Computed values

Q: What does PBE0@PBE give for the (010) surface of CdHgZnS3 (Imm2) (4.0 Å film)?
A: The computed band gap Eg is 3.46 eV.

Q: What does r²SCAN+rVV10 give for the (010) surface plane of WMoSi4 (Cmmm) (7.8 Å thick film)?
A: The computed band gap Eg is 0.00 eV.

Q: What does optB88-vdW give for the (110) surface plane of CoNiGeSi (P4mm) (4.4 Å thick film)?
A: The computed band gap Eg is 0.00 eV.

Q: What does PET-MAD-S 1.6 (machine-learned potential) give for cubic strontium fluoride?
A: The average volume per atom is 16.2 Å³/atom.
When it is measured, the volume is 16.26 Å³/atom (diffraction).

Q: What does RPBE give for the (100) surface of MoFeAl (I4mm) (4.2 Å film) (remark: doubtful)?
A: The WF is 3.95 eV.

Q: What does DFT-PBE give for Li3AgPd2H4 (Amm2) (remark: doubtful: it relaxed to a cell whose proportions differ from the given one's by over 8%)?
A: The bulk modulus K is 55 GPa.

Q: What does DFT-r2SCAN give for Ti_Nb× in TiNbC2 (P4/mmm) (relative to the pure elements, supercell of 32 atoms) (remark: doubtful)?
A: The E_form is -0.65 eV.

Q: What does WC give for a thin film exposing the (110) face of gallium nitride (thickness: approx. 8 Å)?
A: The computed band gap Eg is 1.69 eV.

Task: estimate the DFT-PBEsol result for a neutral Sn vacancy (site 1 of 2) in GeSn3O8 (P2/m) (48-atom cell).
Answer: mean outward NN displacement Δr around the defect 0.038 Å and maximum host-atom displacement Δr_max 0.084 Å

Q: What does DFT-PBEsol give for Ag2CuSn (Pmm2)?
A: The electronic DOS in a window of about ±0.4 eV centered on the Fermi energy is 0.265 states/eV per atom, the modulus of rigidity (Hill average) is 31.59 GPa, the polycrystalline Young's modulus (Hill) is 86.36 GPa and the Poisson's ratio from the Hill-averaged bulk and shear moduli is 0.367.

Task: estimate the DFT-PBEsol result for the (001) surface plane of RuCoGeSi (P21) (4.7 Å thick film).
Answer: WF 4.83 eV

Task: estimate the DFT-PBE result for Ga_Si (site 4 of 6) in IrPdSi2 (Pmm2) (with 16.7% gallium).
Answer: electronic DOS in a window of about ±0.4 eV centered on the Fermi energy 0.327 states/eV per atom

Q: What does DFT-PBE give for the (010) surface plane of ZrPtSi (Pnma) (3.9 Å thick film)?
A: The WF is 4.30 eV.

Q: What does PET-MAD-S 1.6 (machine-learned potential) give for MoGe2 (Pnma)?
A: The average volume per atom is 15.6 Å³/atom.
Experiment gives it a volume of 15.65 Å³/atom (diffraction).

Task: estimate the DFT-r2SCAN result for ZnGeHfSnO6 (R3) (remark: doubtful: it includes the strain energy of another functional's geometry).
Answer: ΔHf -2.15 eV atom⁻¹

Q: What does LDA+U give for MnCdV2O7 (C2)?
A: The average volume per atom is 12.8 Å³/atom.